First-principles data

1. CsGaS<sub>3</sub> (#14): DFT-r2SCAN calculated max. energy gap near E<sub>F</sub> 2.882 eV, calculated ε(lowest unoccupied) − ε(highest occupied) 2.882 eV [measured: band gap = 2.78 eV (powder, optical absorption edge)]
2. Hf<sub>3</sub>NbCN<sub>2</sub> (#107): MACE-MPA-0 (machine-learned potential) (remark: without LO-TO splitting) top zone-centre optical mode 544 cm-1
3. CrPtNi<sub>6</sub> (#69): DFT-r2SCAN calculated E<sub>gap</sub> 0.0 eV
4. Mg<sub>2</sub>PtPd<sub>3</sub> (#65), (010) surface plane, thickness t = 12.1 Å: DFT-r2SCAN average nearest-neighbor distance 2.719 Å, separation of the film's two opposite outermost atomic planes 10.11 Å, shortest interatomic distance 2.683 Å
5. Sn2GeSi2 (C2/m), Al substituting for Ge, 1 in 6: DFT-PBEsol density of electronic states g(E) within roughly 0.4 eV on either side of the Fermi level 0.156 states/eV per atom
6. YbCd<sub>2</sub>Sb<sub>2</sub> (#164), neutral He<sub>i</sub>, pure-element reservoirs, 30-atom supercell: MS-B86bl (remark: doubtful: it includes the strain energy of another functional's geometry) formation enthalpy 0.6 eV
7. Ba<sub>2</sub>RhNi (#160), (11-20) surface plane, thickness t = 8.5 Å: BEEF-vdW (remark: doubtful: it includes the strain energy of another functional's geometry) surface formation energy 0.6 J m-2
8. SrPtAs2 (Cmcm): PET-OMat-S (machine-learned potential) average volume per atom 22 Å³ per atom